First-principles data

DFT-r2SCAN gives fcc Ca (Fm-3m) a λe-ph of 0.125 and an electronic mean free path ℓ at 300 K of 24.54 nm. optB88-vdW predicts that Ga2ScN3 (I-4m2) has an electron effective mass of 0.24 m_0. DFT-r2SCAN gives rock-salt scandium monoselenide a volume of 20.4 A^3/atom. Experimentally, it has a volume of 20.09 Å³/atom (diffraction). DFT (LDA) gives CaHg2 (#191) a density of states N(E) averaged over approximately EF ± 0.2 eV of 0.471 states/eV per atom and a Fermi velocity averaged over the Fermi surface of 5.990 10⁵ m/s. PET-OMat-S (machine-learned potential) predicts that HfNbN (#129) has a minimum optical phonon frequency ω_min at the Γ point (imaginary modes negative) of 116.8 cm^-1. DFT-PBEsol gives SrGaSiH (P3m1) a stiffness matrix element C33 of 65.76 GPa, a stiffness matrix element C44 of 44.43 GPa, a νH of 0.179, a vL (polycrystal) of 5.199 km s⁻¹, a vt (polycrystal) of 3.250 km s⁻¹ and a ΘD (elastic) of 406.4 K. WC predicts that GaAl2P3 (I-4m2) (+1.6% uniaxial strain along [001]) has a theoretical Eg (direct) of 1.782 eV. DFT-PBE gives kotulskite (palladium monotelluride) (#194) (remark: without LO-TO splitting) a highest Γ-point phonon frequency of 164 cm^-1. DFT-r2SCAN gives MoCu (#123) a volume of 13.6 A^3/atom. DFT-PBEsol predicts that NaZnSb (P4/nmm) has a volume of 23.8 A^3/atom. Experimentally, it has a volume of 24.61 Å³/atom (diffraction). mBJ predicts that Na2O (sodium monoxide) (#225) (remark: doubtful) has a mh* (harmonic average over directions) of 3.663 m_0. DFT-PBE gives NiAs-type NiBi (P63/mmc) a volume of 19.9 A^3/atom. DFT-PBEsol gives rhombohedral KNbO3 (R3m) (at 2 GPa) (remark: without LO-TO splitting) a highest Γ-point phonon frequency of 567 cm^-1. Measurements on KNbO3 (R3m) at ambient pressure find a highest zone-centre phonon of 600 cm⁻¹ (A1(TO) frequency). DFT-r2SCAN gives delafossite CuAlO2 (R-3m) a stiffness matrix element C33 of 607.3 GPa, a stiffness matrix element C44 of 41.88 GPa, a νH of 0.296, a vL (polycrystal) of 7.763 km s⁻¹, a vt (polycrystal) of 4.175 km s⁻¹ and a ΘD (elastic) of 646.3 K. MACE-MPA-0 (machine-learned potential) gives MgLi2 (#227) a volume of 19.9 A^3/atom. DFT-PBEsol gives omega-titanium a room-temperature resistivity of 50.7 micro-ohm cm. As measured, Ti (hcp, P63/mmc) has a resistivity of 43.1 μΩ cm. SevenNet-l3i5 (machine-learned potential) gives VMoC (#160) a bulk modulus B0 of 224 GPa. DFT (LDA) gives Mg3Lu2Sc (P-3m1) a density of states N(E) averaged over approximately EF ± 0.4 eV of 1.015 states/eV per atom, a highest zone-center phonon frequency of the computed cell of 246.4 cm^-1 and an enthalpy of mixing ΔH_mix from the Pm-3m end members MgLu and MgSc of 5.361 meV per atom. DFT-PBE gives antifluorite dilithium sulfide (pressure: 20 GPa) a νH of 0.320, a vL (polycrystal) of 8.839 km s⁻¹, a vt (polycrystal) of 4.548 km s⁻¹ and a ΘD (elastic) of 667.7 K. DFT-PBEsol gives AgCuTi (#156) a calculated density of 8.137 g/cc, a mean NN distance of 2.679 angstrom, a lattice constant a of 2.771 angstrom, a cell length c of 6.728 angstrom and an average nearest-neighbor distance at the 12-coordinate Ti site of 2.772 angstrom. DFT-PBEsol gives HfZrB2 (#123) a minimum optical phonon frequency ω_min at the Γ point (imaginary modes negative) of 142.0 cm^-1, a ρab (phonon-limited, 300 K) of 9.567 micro-ohm cm, a phonon-limited electrical resistivity ρc at 300 K of 9.598 micro-ohm cm, a λe-ph of 0.443 and an electronic mean free path ℓ at 300 K of 7.819 nm. SCAN gives In4PN3 (#215) (remark: doubtful: it includes the strain energy of another functional's geometry) an enthalpy of mixing ΔH_mix from the F-43m end members InP and InN of 132.5 meV per atom. DFT-PBE gives fluorite-type cobalt disilicide (#225) (pressure: 5 GPa) (remark: without LO-TO splitting) a highest Γ-point phonon frequency of 347 cm^-1. DFT-r2SCAN predicts that HfVMoC2 (#160) has a bulk modulus B0 of 236 GPa. DFT-HSE06 predicts that zinc-blende ZnS (-1.6% axial strain in the [111] direction) has a theoretical E_gap of 3.43 eV. In the lab, unstrained ZnS (sphalerite, F-43m) shows a band gap of 3.6 eV (at Γ). DFT-PBE predicts that ZnGeN2 (zinc germanium dinitride) (#166) (-3.6% biaxial strain parallel to (0001)) has a theoretical Eg (direct) of 1.100 eV. Measurements on unstrained ZnGeN2 (Pna21) find a band gap of 3.2 eV. PBE+D3(BJ) predicts that GaAlO3 (#160) (+1% biaxial strain parallel to (0001)) has a mh* (harmonic average over directions) of 0.759 m_0, a G_VRH of 34.95 GPa, a VRH-averaged elastic modulus E of 93.13 GPa, a stiffness matrix element C11 of 280.7 GPa and a stiffness matrix element C12 of 163.4 GPa. CHGNet 0.3.0 (machine-learned potential) predicts that Ag (metallic silver) (+0.75% biaxial strain parallel to (001)) has a strain energy of 0.365 meV per atom and a direction-averaged in-plane stress σip (positive for tension) of 0.423 GPa. PET-OMAD-S (machine-learned potential) predicts that half-Heusler ZrNiSn (F-43m) has a volume of 18.6 A^3/atom. In the lab, it shows a volume of 19.04 Å³/atom (diffraction). DFT (LDA) gives C15 ScAl2 (#227) a density of states N(E) averaged over approximately EF ± 0.2 eV of 0.629 states/eV per atom. DFT-PBEsol gives beta-LiAl (Fd-3m) (+1% uniaxial strain along [110]) (remark: doubtful) a Drude plasma energy ħω_p averaged over directions of 3.108 eV and an orientationally averaged ρλ figure of merit of 30.41 10⁻¹⁶ Ω m². DFT-PBEsol predicts that ε-cobalt monosilicide (pressure: 4.5 GPa) (remark: without LO-TO splitting) has a highest Γ-point phonon frequency of 454 cm^-1. As measured, CoSi (B20 cubic, P213) at ambient pressure has a highest zone-centre phonon of 423.4 cm⁻¹ (single crystal, 40 K, inelastic neutron scattering).